Simulation summary

PBEsol predicts that Al4NiRu (I4/mmm, tetragonal) (-0.5% biaxial strain in the (001) plane) has a lattice parameter along the a axis of 5.899 Å, a c-axis length of 5.424 Å, a density of 4.710 g cm⁻³, an average nearest-neighbor distance of 2.488 Å, a shortest Ni–X distance (X in the first shell) of 2.488 Å and a maximum first-shell Ni–neighbour separation r_max of 2.712 Å.

In the lab, Al (Fm-3m) shows a density of 2.71 g/cm³ (rolled) and a = 4.049 Å (fcc). PBEsol gives aluminium a density of 2.768 g cm⁻³ and a lattice parameter along the a axis of 4.016 Å.

Measurements on ZnIn2Te4 (I-4) find a smallest direct gap of 1.87 eV (reflectivity). PBE predicts that defect chalcopyrite zinc indium telluride has a calculated direct band gap of 0.813 eV.

r²SCAN predicts that HfNiGe2Si2 (C2) (at 5 GPa) has a V/N of 14.8 Å3/atom.

revTPSS predicts that FePd2Co2 (R3m, rhombohedral) has a calculated electronic band gap of 0.00 eV.

Experimentally, AlN (P63mc) has a volume of 10.43 Å³/atom (diffraction). PW91 gives wurtzite AlN (P63mc) a V/N of 10.6 Å3/atom.

r²SCAN gives W2SiC (P4/mmm, tetragonal) a mean density of states in a window of roughly ±0.2 eV centred on EF of 0.547 states/eV per atom, an average band velocity magnitude at EF of 5.492 10⁵ m/s, a shear modulus (VRH average) of 88.65 GPa, an aggregate Young's modulus Y (VRH) of 238.6 GPa, an elastic stiffness coefficient c11 of 368.5 GPa and an elastic stiffness coefficient c12 of 277.5 GPa.

r²SCANh predicts that Li3As (Fm-3m) has a calculated electronic band gap of 2.08 eV.

PBE gives CuAgO (Cmme, orthorhombic) a calculated direct band gap of 0.348 eV.

r²SCAN+D3(BJ) gives bismuth(III) fluoride (Pnma, orthorhombic) (remark: doubtful) a mh* (harmonic average over directions) of 2.622 mₑ.

PBE+D4 predicts that In3AlGa2As6 (P31m) has a V/N of 25.8 Å3/atom.

PBEsol predicts that TaTiSr2O6 (P4/mmm, tetragonal) has a V/N of 12.5 Å3/atom.

PBEsol predicts that ZrTi4V2N7 (R3m) has a mean density of states in a window of roughly ±0.4 eV centred on EF of 0.521 states/eV per atom.

As measured, FePd (CuAu (L1_0) type, ordered, P4/mmm) has an ordered moment of 2.9 μB (for Fe, extrapolated to 0 K, neutron diffraction and magnetization). PBE gives iron palladium (R-3m, rhombohedral) (spins alternating (0001) planes) a mean density of states in a window of roughly ±0.4 eV centred on EF of 1.027 states/eV per atom and a maximum atom-resolved spin moment of 2.876 μ_B.

rev-vdW-DF2 predicts that W4Se3Te5 (P3m1) has a V/N of 23.5 Å3/atom.

PBE gives TiWO4 (Cmmm, orthorhombic) (+2.25% uniaxial strain along [001]) a V/N of 11.1 Å3/atom.